{"formula": "AlN", "case": "under biaxial strain of -0.5% in the (10-10) plane", "xc": "GLLB-SC", "average electron effective mass [mₑ]": 0.32}
{"formula": "cubic BeTe", "sg": "#216", "case": "pressurized to 4 GPa", "xc": "GGA-PBEsol", "remark": "without LO-TO splitting", "highest-frequency Γ mode without LO–TO splitting [cm^-1]": 510, "expt.": "BeTe (F-43m): highest zone-centre phonon = 461 cm⁻¹ (film, Raman scattering)"}
{"formula": "MoRu3", "sg": "P-6m2", "xc": "GGA-PBEsol", "unit cell dimension a [angstrom]": 2.715, "cell parameter along the c axis [angstrom]": 8.654, "density [g cm⁻³]": 11.99, "average nearest-neighbor distance ⟨dNN⟩ [angstrom]": 2.652}
{"formula": "B2 RuGa", "sg": "Pm-3m", "case": "at 6 GPa", "xc": "GGA-PBEsol", "unit cell dimension a [angstrom]": 2.965, "density [g cm⁻³]": 10.88, "average nearest-neighbor distance ⟨dNN⟩ [angstrom]": 2.567, "shortest center-to-vertex distance in the Ru coordination polyhedron [angstrom]": 2.567, "longest center-to-vertex distance in the Ru coordination polyhedron [angstrom]": 2.567, "ΔV/V [%]": -2.471, "expt.": "RuGa (CsCl type, Pm-3m) at ambient pressure: a = 3.01 Å"}
{"formula": "Ba2CuO2Cl", "sg": "R-3m", "xc": "AM05", "calculated band gap [eV]": 2.47}
{"formula": "PtAl4", "sg": "I4/mmm", "xc": "GGA-PBEsol", "remark": "doubtful", "intraband plasma energy for polarisation parallel to the c axis [eV]": 5.673, "(ρλ)_c [10⁻¹⁶ Ω m²]": 16.22}
{"formula": "antifluorite Li2O", "case": "under biaxial strain of +2.4% in the (111) plane", "xc": "GGA-PBEsol", "remark": "without LO-TO splitting", "highest-frequency Γ mode without LO–TO splitting [cm^-1]": 526, "expt.": "unstrained Li2O (antifluorite, Fm-3m): highest zone-centre phonon = 520 cm⁻¹ (powder, Raman spectroscopy)"}
{"formula": "AlB2-type TaB2", "sg": "P6/mmm", "xc": "r²SCAN", "bulk resistivity × MFP, basal plane [10⁻¹⁶ Ω m²]": 5.836, "(ρλ)_c [10⁻¹⁶ Ω m²]": 5.681}
{"formula": "CdTe", "xc": "GGA-PBE", "average electron effective mass [mₑ]": 0.06, "expt.": "electron mass = 0.11 m_e (zincblende, 300 K)"}
{"formula": "tetragonal AlBGa2N4", "sg": "#111", "xc": "PET-OMat-S+D3(BJ) (machine-learned potential)", "enthalpy of formation [eV atom⁻¹]": -0.83}
{"formula": "tetragonal As3BIn2", "sg": "#119", "xc": "GGA-PBE", "calculated band gap [eV]": 0.00}
{"formula": "cubic antiperovskite AuK3O", "xc": "PBE0@PBE", "calculated band gap [eV]": 2.61}